Simulation summary

Calculations on Gd3AuN (space group Pm-3m) with r2SCAN yield a volume of 22.2 Å³ per atom. Calculations on BaMnO4 (space group I41/a) with r2SCAN+U yield a volume of 15.5 Å³ per atom. In experiments on BaMnO4 (Pnma), the volume is 15.10 Å³/atom (diffraction). Calculations on Cs2CoFeSe4 (space group C2) with r2SCAN+rVV10 yield a volume of 30.7 Å³ per atom. Calculations on IrTe6Br3 (space group R-3c) (gap: HSE06, wavelength: 589, thickness: 500) with an independent-particle absorption spectrum with spin-orbit coupling (PBE, with HSE06's shift) yield a calculated height of the onset of absorption above the band gap with spin-orbit coupling of 0.28 eV, a spread of the onset of absorption between polarisations with spin-orbit coupling of 0.05 eV, an absorption coefficient at 589 nm with spin-orbit coupling of 16.54 per μm, a limiting solar efficiency of a film 500 nm thick with spin-orbit coupling of 23.3 %, a refractive index at 589 nm with spin-orbit coupling of 4.74 and a birefringence at 589 nm with spin-orbit coupling of 0.669. Calculations on CsFeTiO4 (space group F-43m) with r2SCAN+U yield a largest atomic moment of 3.75 μB, a magnetisation of 0.00 T and a lead of parallel spins over the best other order of -8 meV per magnetic atom. Calculations on YAuSb (space group P63/mmc) with r2SCAN yield a density of 9.17 g/cm³, an energy above competing phases of 12 meV/atom, a cohesive energy of 4.35 eV/atom and a states at Fermi level of 0.04 per eV per atom. With PBE, we obtain for CaLa3Sb2Te3 (space group P63/mcm) a volume of 30.5 Å³ per atom. With PBEsol+DMFT at 300 K, we obtain for BeMnF4 (space group I41/amd) (double counting: following, kelvin: 300) a magnetic ions' share of the states at the poorer edge of the gap by DMFT, taken as 0 if there is no gap or a wide band sets it of 0.0 %. With PBE, we obtain for UPt2 (space group Cmcm) a density of 17.84 g/cm³, an energy above competing phases of 19 meV/atom, a cohesive energy of 6.50 eV/atom and a states at Fermi level of 1.66 per eV per atom. With r2SCAN, we obtain for V6WOs (space group P4/mmm) a bulk modulus of 241 GPa. Calculations on Ni3UO6 (space group C2/m) with r2SCAN+rVV10 yield an energy of formation of -1.99 eV per atom. With r2SCAN+rVV10, we obtain for RbSrBi (space group P-62m) a net moment of 0.00 μB per atom.